Computed values

Zn6Zr3HfSc2 (I4mm, #107) by HISS -> calculated VBM–CBM gap 0.00 eV
NbHfSe4 (P-3m1, #164) by optB88-vdW -> calculated VBM–CBM gap 0.00 eV
NbSI2 (C2) by rev-vdW-DF2 -> calculated VBM–CBM gap 0.49 eV
Ba3HfTi2O9 (Amm2), -2.25% biaxial strain in the (010) plane by HSE06 -> calculated VBM–CBM gap 3.97 eV
FeAlSn (I4mm), +2.25% biaxial strain in the (001) plane by WC -> calculated VBM–CBM gap 0.00 eV
InSbS2 (R3m, #160) by SCAN -> calculated VBM–CBM gap 0.63 eV
4H-ZnS (P6_3mc, #186), (11-20) in-plane biaxial strain of +0.5% by evGW@r2SCAN -> calculated VBM–CBM gap 3.93 eV [measured: unstrained ZnS (4H, P63mc): band gap = 3.85 eV]
SnPd2Ag3 (C2, #5), P = 10 GPa by AM05 -> calculated VBM–CBM gap 0.00 eV
zinc-blende SiSn, (111) in-plane biaxial strain of +0.75% by PBEsol+SOC -> calculated VBM–CBM gap 0.19 eV
orthorhombic antiperovskite Ca3SiO (Pnma, #62), -2.25% strain applied along the [100] axis by PBE0 -> calculated VBM–CBM gap 1.16 eV [measured: unstrained Ca3SiO (Pnma): band gap = 0.87 eV (powder, diffuse reflectance)]
GaAl3P4 (Pmm2), -0.75% biaxial strain in the (100) plane by DD-RSH-CAM -> calculated VBM–CBM gap 2.25 eV
GaBN2 (P-6m2, #187) by HSE06 -> calculated VBM–CBM gap 2.52 eV